Crystal, Symmetry, Case, Method, Remark, Result, measured
tetragonal HfTaC2, P4/mmm, -, AM05, -, density of states N(E) averaged over approximately EF ± 0.4 eV 0.243 states/eV per atom, -
SnGeSb4Te8, C2/m, "sheet, 2 layers", HSE06@PBE, -, ionization energy 4.65 eV, -
monoclinic GaTe, -, "two-dimensional structure, 1 layer", r2SCAN+D3(BJ), -, ionization energy 5.16 eV, GaTe (C2/m): ionisation energy = 4.95 eV
HfZrSi2O8, I-4, "neutral Si vacancy (site 1 of 2), 24-atom cell, from the pure elements", DFT-PBEsol, doubtful: it includes the strain energy of another functional's geometry, energy of formation 14.00 eV, -
BSb, -, "neutral Sb vacancy in a sheet, 32-atom cell", DFT-PBEsol, -, geometric thickness (center to center of the outermost atoms) 1.285 angstrom; average nearest-neighbor outward relaxation at the defect site -1.146 angstrom; greatest distance moved by any host atom 2.854 angstrom, -
bcc Mo, -, "(110) slab, 4.5 Å film", PBE+rVV10L, -, computed energy gap 0.00 eV, "bulk Mo (Im-3m): band gap = 0 eV (a metal, no gap)"
Nb2AlC MAX phase, P63/mmc, "(10-10) surface, 13.5 Å film", DFT-PBE, -, E_surf 2.81 J/m2, -
orthorhombic MgGeN2, -, "(010) slab, 9.9 Å film", DFT-PBEsol, -, computed energy gap 2.17 eV, "MgGeN2 (Pna21): band gap = 4.28 eV (film, optical transmittance)"
BaZn2P2, I4/mmm, "(100) surface, 4.0 Å film", DFT-PBEsol, -, E_surf 0.72 J/m2, -
rhombohedral ordered Mo0.25W0.75S2, R3m, "two-dimensional structure, 2 layers", r2SCAN+D3(BJ), doubtful, ionization energy 5.48 eV, -
Ge3Si3N8, Pm, "C substituting for N (site 6 of 8), 1 in 16", DFT-PBE, -, computed largest energy gap near the Fermi level 2.039 eV; computed energy of the lowest unoccupied state relative to the highest occupied state 0.461 eV, -
Heusler Co2MnGa, Fm-3m, "neutral Ga-on-Co antisite, 32-atom cell", DFT-PBEsol, -, density of states N(E) averaged over approximately EF ± 0.4 eV 0.679 states/eV per atom; spin polarization near EF 45.04 %; maximum atom-resolved spin moment 2.607 μB, -